| crystal | space group | system | theory | result | experiment |
|---|---|---|---|---|---|
| trigonal NbMoN2 | P-3m1, #164 | ε_biax = +2% in the (11-20) plane | PBEsol | electronic density of states near the Fermi level (within about 0.2 eV) 0.418 states/eV per atom; energy relative to the unstrained structure 17.62 meV/atom; mean in-plane normal stress in the tension-positive convention 13.49 GPa | - |
| PbTiO3 | Pm-3m | on the lattice of PbZrO3 | r2SCAN | Hill-averaged Poisson ratio 0.217; longitudinal acoustic velocity (polycrystalline average) 4.795 km s⁻¹; shear sound speed (polycrystalline) 2.884 km s⁻¹; θ_D^el 390.9 K | unstrained PbTiO3 (phase not stated): Poisson's ratio 0.2 (approximate, ceramic with PbTiO3 main phase); unstrained PbTiO3 (P4mm): Debye temperature 337 K (polycrystal, calorimetric, specific heat) |